Compound, Symmetry, System, Theory, Remark, Maximum zone-center phonon frequency (no LO-TO splitting) [cm-1], lab value
rhombohedral Ba2MgPd, #160, -, PBEsol, without LO-TO splitting, 248, -
tetragonal GaN, #136, -, PBEsol, without LO-TO splitting, 730, GaN (F-43m): highest zone-centre phonon = 552 cm⁻¹
AgInSn, I4mm, -, HSE06, without LO-TO splitting, 106, -
ScGaAlN3, Imm2, -1.5% uniaxial strain along [010], r2SCAN, without LO-TO splitting, 647, -
InGa3P2Sb2, Amm2, on the lattice of InGa3P2As2, SevenNet-0 (machine-learned potential), without LO-TO splitting, 351, -
orthorhombic Ni5Al, #65, -4.5% uniaxial strain along [001], MACE-MPA-0 (machine-learned potential), without LO-TO splitting, 315, -
tetragonal HfCuAl, #129, -, PBEsol, without LO-TO splitting, 349, -
orthorhombic FeAl, #74, "+3% biaxial strain in the (001) plane, other dimensions held", HSE06, doubtful: it relaxed to a cell whose proportions differ from the given one's by over 8%; without LO-TO splitting, 339, -
tetragonal Pt2NiAl, #123, -, r2SCAN, without LO-TO splitting, 278, -
ZrPd2Zn3, P4mm, -, PBEsol, without LO-TO splitting, 200, -
InAl2NAs2, Imm2, -1.5% biaxial strain in the (100) plane, PET-OMat-S (machine-learned potential), without LO-TO splitting, 721, -
cubic SrCaAgBi, #216, -, PBEsol, without LO-TO splitting, 145, -
CaMn2Sn2, I4/mmm, on the lattice of BaMn2Sn2, PET-OMat-S (machine-learned potential), without LO-TO splitting, 174, -
orthorhombic YGa2AlN4, #25, on the lattice of ScGa2AlN4, r2SCAN, without LO-TO splitting, 798, -
orthorhombic La2AgSi, #47, -, PBEsol, without LO-TO splitting, 239, -
tetragonal Al6PAs5, #115, at 2 GPa, PBEsol, without LO-TO splitting, 439, -